DFT results

crystal; symmetry; system; method; remark; calculated band gap [eV]; measured
In₃AlO₆; No. 146; -; B3LYP; -; 3.8; -
Sb₄SeS₃I₄; No. 6; -; HSE06@PBE; -; 2.1; -
thortveitite (Sc2Si2O7); C2/m; -; r2SCAN; -; 5.0; -
(110) Sc₂BC₂ surface; No. 139; 4.7 Å film; PBE; -; 0.0; -
InGaSe2; R3m; -; PBE0@PBE; -; 1.5; -
FeNiB2; P21/m; (010) surface, 7.5 Å film; LDA; doubtful: the gap is so narrow that the bands may be crossed or inverted; 0.1; -
(100) BCT-zinc oxide surface; -; 8.3 Å film; LDA; -; 1.4; bulk ZnO (phase not stated): band gap 3.37 eV (direct, bulk, approximate)
Ta2NbC3; C2/m; (100) surface, 20.0 Å film; optB88-vdW; -; 0.0; -
In₂AlAs₂Sb; No. 44; -; SCAN; -; 0.2; -
In3Al2AsSb4; R3m; (11-20) surface, 8.9 Å film; PBEsol; -; 0.8; -
(100) KLaHf₂O₆ surface; No. 44; 11.7 Å film; HSEsol; -; 5.2; -
nickel orthosilicate spinel; -; -; LDA; doubtful; 0.6; -
CaSr3; -; (111) film, about 14 Å thick; PBE; -; 0.0; -
palladium; -; (10-10) surface slab, about 14 Å thick; r2SCAN; -; 0.0; -
(110) cubic strontium fluoride surface; No. 225; 8.2 Å film; r2SCAN; -; 6.4; -
Cs₂AgInBr₃Cl₃; No. 42; -; PBE; -; 0.4; -
ruthenium arsenide; No. 62; -; r2SCAN; -; 0.0; -
(100) BaLaGaO₄ surface; No. 107; 7.9 Å film; optB88-vdW; -; 2.0; -
CdTeMoO6; P-421m; -; PBE; -; 3.1; band gap 3.59 eV (tetragonal)
ZrHf₃O₈; No. 65; -; HSE06@PBE; -; 5.7; -
LuTaO4; P2/c; -; r2SCAN; -; 4.8; -
(110) niobium surface; -; 7.0 Å film; r2SCAN; -; 0.0; bulk Nb (Im-3m): band gap 0 eV (a metal, no gap)
(0001) InGaO₃ surface; No. 148; 18.8 Å film; PBE0@PBE; -; 4.0; bulk InGaO3 (β-Ga2O3 type, C2/m): band gap 3.3 eV (approximate)
monoclinic GaTe; C2/m; sheet, 1 layer; HSE06@PBE; -; 2.0; GaTe (C2/m): band gap 1.67 eV (nanostructure, 4 layers, room-temperature photoluminescence peak)